Q: What does PET-OMat-S (machine-learned potential) give for Ga2AlNP2 (Imm2) (remark: without LO-TO splitting)?
A: The highest zone-center phonon frequency is 494 cm⁻¹.

Task: estimate the PBEsol result for barium calcium beryllium antimonide (BaCaBeSb$_2$) (Cmc2$_1$) (under an applied pressure of 0.5 GPa) (remark: without LO-TO splitting).
Answer: highest zone-center phonon frequency 371 cm⁻¹

Task: estimate the PBEsol result for KAlSeTe (I212121) (+3.6% uniaxial strain along [010], other dimensions held) (remark: without LO-TO splitting).
Answer: highest zone-center phonon frequency 368 cm⁻¹

Task: estimate the SevenNet-l3i5 (machine-learned potential) result for Na$_2$N$_3$I (P4/mbm) (remark: without LO-TO splitting).
Answer: highest zone-center phonon frequency 2205 cm⁻¹

Q: What does HSE06 give for Cu2HgSiSeS2Te (Cm) (remark: without LO-TO splitting)?
A: The highest zone-center phonon frequency is 481 cm⁻¹.

Q: What does rVV10 give for BiAsSe$_3$ (R3m) (remark: without LO-TO splitting)?
A: The highest zone-center phonon frequency is 199 cm⁻¹.

Task: estimate the PET-MAD-S 1.6 (machine-learned potential) result for cesium potassium gold arsenide (CsKAuAs) (Ama2) (keeping the RbKAuAs lattice) (remark: without LO-TO splitting).
Answer: highest zone-center phonon frequency 212 cm⁻¹

Task: estimate the SevenNet-0 (machine-learned potential) result for hafnium zirconium vanadium nitride (HfZr$_2$VN$_4$) (Pmmm) (remark: without LO-TO splitting).
Answer: highest zone-center phonon frequency 533 cm⁻¹

Q: What does HSE06+D3 give for hafnium tungstate (P-3m1) (remark: without LO-TO splitting)?
A: The highest zone-center phonon frequency is 1082 cm⁻¹.

Q: What does r²SCAN give for Ti (P6/mmm) (+2.4% uniaxial strain along [1-100], other dimensions held) (remark: without LO-TO splitting)?
A: The highest zone-center phonon frequency is 231 cm⁻¹.

Experimentally, Sb2Te (P-3m1) has a highest zone-centre phonon of 162 cm⁻¹ (film, Raman at room temperature).
Task: estimate the r2SCAN+D3(BJ) result for δ-Sb$_2$Te (+3% isotropic strain within the (0001) plane) (remark: without LO-TO splitting).
Answer: highest zone-center phonon frequency 164 cm⁻¹

Q: What does r²SCAN give for the Ag-Zn-Bi compound AgZnBi (C2/m) (remark: without LO-TO splitting)?
A: The highest zone-center phonon frequency is 161 cm⁻¹.